Computed values

SnTaS2 (P63/mmc, #194) / r²SCAN, from the Fermi surface / average plasma frequency 4.34 eV
Ba2CuInH4 (Amm2, #38) / r²SCAN / volume per atom 19.0 A^3/atom
LiMg2AlO4 (Cmmm, #65) / r²SCAN / calculated bandgap 6.42 eV
Na6Nb3SbO4(PO4)6 (P1, #1) / HSE06 / calculated bandgap 3.92 eV
HfZrS (P-6m2, #187) / PBEsol / mass density 8.66 g/cc / DOS at the Fermi level 0.38 per eV per atom
PbICl (Pnma) / rev-vdW-DF2 / ΔE_f -0.99 eV atom⁻¹
CaMg2As2 (P-3m1, #164) / r²SCAN+rVV10 / volume per atom 23.1 A^3/atom [experimental value: volume 23.26 Å³/atom (diffraction)]
NaAgPdCl6 (P312, #149) / r²SCAN, averaged at 300 K / average hole effective mass 0.994 m_e
Ag2HgSiSe4 (Pc) / r²SCAN+rVV10 / m_h* along the heaviest direction 2.02 m_e / splitting between the top two valence bands at the VBM 0.11 eV / minimum interband spacing to the next-higher band over near-edge electron states 1.07 eV / smallest energy separation to the next band among states near the valence band maximum 0.02 eV
CsSb(CO3)F2 (P-1, #2) / r²SCAN / magnetic moment 0.00 μ_B/atom
Na5Sr4Nb7O24 (R3) / r²SCAN / volume per atom 12.8 A^3/atom
silicon(IV) sulfide (R3, #146) / r²SCAN / volume per atom 24.7 A^3/atom [experimental value: SiS2 (I-42d): volume 21.34 Å³/atom (diffraction)]